First-principles data

DD-r2SCANH predicts that beta-CuCNS [P63mc, hexagonal] (shear strain of +3.38% between the [0001] and [11-20] directions) has a calculated lowest direct band-gap energy E_dir of 4.208 eV. Experimentally, CuCNS (rhombohedral beta-CuCNS, R3m) has a smallest direct gap of 3.84 eV (film, UV-vis absorption).

hybrid DFT (HSE06) predicts that SrSiF6 [R-3] (on the lattice of SrGeF6) (remark: doubtful) has a calculated lowest direct band-gap energy E_dir of 9.199 eV and a hole effective mass (harmonic mean over directions) of 7.426 m₀.

DFT (r2SCAN) predicts that tetragonal CuGa2PS2 [I-4m2, tetragonal] has a calculated lowest direct band-gap energy E_dir of 0.779 eV.

DFT-PBEsol gives CsLaCdSe3 [Cmcm] (on the lattice of CsLaCdTe3) a calculated lowest direct band-gap energy E_dir of 1.878 eV.

r2SCAN+D3(BJ) gives tetragonal carbon dioxide [P42/mnm, tetragonal] a calculated lowest direct band-gap energy E_dir of 7.740 eV.

vdW-DF3-opt2 predicts that tetragonal Rb2CaMgSb2 (rubidium calcium magnesium antimonide) [P-4m2, tetragonal] (ε = +1% along [001], all other strain components zero) has a calculated lowest direct band-gap energy E_dir of 1.081 eV.

CAM-B3LYP gives In2S3 [Cc] a calculated lowest direct band-gap energy E_dir of 5.375 eV. As measured, In2S3 (β, I41/amd) has a smallest direct gap of 2.03 eV (300 K, optical).

DFT (r2SCAN) predicts that tetragonal Cu6TaVTe8 (copper tantalum vanadium telluride) [P-4m2, tetragonal] has a calculated lowest direct band-gap energy E_dir of 0.978 eV.

hybrid DFT (HSE06) gives CSe2 [Pbcn] a calculated lowest direct band-gap energy E_dir of 2.885 eV.

EV93 gives orthorhombic Bi2GeO5 [Cmc21, orthorhombic] a calculated lowest direct band-gap energy E_dir of 3.018 eV. In the lab, Bi2GeO5 (orthorhombic, Cmc21) shows an optical gap of 3.35 eV (powder, nanostructure, from absorption edge near 370 nm, nanosheet microflowers, UV-vis diffuse reflectance).

hybrid DFT (HSE06) predicts that tetragonal Pb6Mg2TeSSe6 [I4mm, tetragonal] (fixed Pb6Cd2TeSSe6 cell) has a calculated lowest direct band-gap energy E_dir of 0.660 eV.

HSE12s predicts that monoclinic C5H4N2O2 [P21/m, monoclinic] has a calculated lowest direct band-gap energy E_dir of 4.594 eV.

HSE12s gives Ga2PN [Amm2] a calculated lowest direct band-gap energy E_dir of 0.916 eV.

hybrid DFT (HSE06) predicts that trigonal MgCdHg2Te4 (magnesium cadmium mercury telluride) [P3m1, trigonal] has a calculated lowest direct band-gap energy E_dir of 0.599 eV.

hybrid DFT (HSE06) gives monoclinic Mg2SnZnO4 (magnesium tin zinc oxide) [P2/m, monoclinic] (16 GPa) a calculated lowest direct band-gap energy E_dir of 1.642 eV and a median ħω of optical transitions of 5.960 eV.

r2SCAN+D4 gives thiourea phase V (CH4N2S) (2 GPa) a calculated lowest direct band-gap energy E_dir of 3.604 eV.

DFT-PBEsol predicts that tetragonal Mg2CuAlSe4 (magnesium copper aluminum selenide) [I-42m, tetragonal] has a calculated lowest direct band-gap energy E_dir of 1.380 eV.

HSE06+D3 predicts that 2H-gallium(II) sulfide (2 GPa) has a calculated lowest direct band-gap energy E_dir of 2.734 eV. In the lab, GaS (hexagonal layered, P63/mmc) at ambient pressure shows a smallest direct gap of 3.1 eV.

DFT (LDA) gives triclinic C9H7As3 [P-1, triclinic] (4 GPa) a calculated lowest direct band-gap energy E_dir of 0.474 eV.

N12-SX gives MgAu2F12 [P-4m2] a calculated lowest direct band-gap energy E_dir of 3.770 eV.

hybrid DFT (HSE06) predicts that monoclinic PbZnTe2 (lead zinc telluride) [C2/m, monoclinic] has a calculated lowest direct band-gap energy E_dir of 1.097 eV.

RS-DDH gives monoclinic Cs2InSb (cesium indium antimonide) [P21/m, monoclinic] (uniaxially strained by -0.5% along [010]) a calculated lowest direct band-gap energy E_dir of 0.968 eV.

hybrid DFT (HSE06) predicts that rhombohedral CsSrCaO6I [R3, rhombohedral] has a calculated lowest direct band-gap energy E_dir of 4.561 eV and a hole effective mass (harmonic mean over directions) of 3.476 m₀.

DFT (LDA) predicts that HgIn4Sb4Te [R3m] (on the lattice of HgIn4As4Te) has a calculated lowest direct band-gap energy E_dir of 0.271 eV.

GLLB-SC predicts that InNbO4 [P2/c] has a calculated lowest direct band-gap energy E_dir of 5.985 eV.

B3PW91 predicts that monoclinic ScBiO3 (scandium bismuth oxide) [Cc, monoclinic] (ε = +1.5% along [001], all other strain components zero) has a calculated lowest direct band-gap energy E_dir of 4.397 eV.

HSE06+D3(BJ) gives HfSn2PtS8 [P2/m] (on the lattice of HfSn2PtSe8) a calculated lowest direct band-gap energy E_dir of 1.566 eV.

HSE06+D3(BJ) predicts that triclinic C14H10Al2Cl4O4 [P-1, triclinic] has a calculated lowest direct band-gap energy E_dir of 4.228 eV.

DFT (LDA) gives C10H18Br2N4S2Sn [P-1] a calculated lowest direct band-gap energy E_dir of 3.366 eV.

DFT (r2SCAN) gives monoclinic CaZrP2O8 [C2/m, monoclinic] a calculated lowest direct band-gap energy E_dir of 4.325 eV.

DFT (r2SCAN) gives trigonal MgCd2S3 (magnesium cadmium sulfide) [P3m1, trigonal] a calculated lowest direct band-gap energy E_dir of 2.054 eV.

hybrid DFT (HSE06) predicts that half-Heusler YNiSb (+0.8% isotropic strain within the (001) plane) has a calculated lowest direct band-gap energy E_dir of 1.475 eV.